DFT results

Calculations on Pr₂O₂S in No. 194 with r2SCAN+rVV10 yield a formation energy of -3.3 eV/atom. Measurements on Pr2O2S (P-3m1) find a formation enthalpy of -1743 kJ/mol (powder, average of compiled experimental values).